Computed values

Q: What does GFN1-xTB (tight binding) give for SnBi2Se4 (Cccm, no. 66)?
A: The cell volume per atom is 25.5 Å³/atom.

Q: What does MACE-MPA-0 (machine-learned potential) give for Be2SbTaAs4 (Pmm2, no. 25)?
A: The cell volume per atom is 22.3 Å³/atom.

Q: What does DFT-PBEsol give for Ru3Sb (Pm-3m, no. 221)?
A: The cell volume per atom is 14.9 Å³/atom.

Task: estimate the DFT-PBE result for zinc-blende CdS (F-43m) (+3% biaxial strain in the (111) plane).
Answer: cell volume per atom 27.1 Å³/atom
When unstrained CdS (F-43m) is measured, the volume is 24.81 Å³/atom (diffraction).

Task: estimate the SevenNet-l3i5 (machine-learned potential) result for KScSn2O6 (Amm2).
Answer: cell volume per atom 13.7 Å³/atom

Q: What does SevenNet-0 (machine-learned potential) give for CrWCN (R3m, no. 160)?
A: The cell volume per atom is 9.8 Å³/atom.

Q: What does DFT-r2SCAN give for YScSi2O7 (C2)?
A: The cell volume per atom is 12.2 Å³/atom.

Q: What does DFT-PBEsol give for Cs2SnPbCl6 (P4/mmm, no. 123) (biaxially strained by +1% in the (001) plane)?
A: The cell volume per atom is 35.1 Å³/atom.

Q: What does DFT-r2SCAN give for CsCl-type RuAl?
A: The cell volume per atom is 13.3 Å³/atom.
In the lab, it shows a volume of 13.39 Å³/atom (diffraction).

Q: What does DFT-PBEsol give for GaGe (P63mc)?
A: The cell volume per atom is 22.2 Å³/atom.

Q: What does PET-MAD-S 1.6 (machine-learned potential) give for ordered GeS0.25Se0.75 (Pmmm, no. 47)?
A: The cell volume per atom is 21.8 Å³/atom.

Task: estimate the DFT-PBE result for Au7Ag3Sn2Bi3 (P3m1, no. 156).
Answer: cell volume per atom 23.8 Å³/atom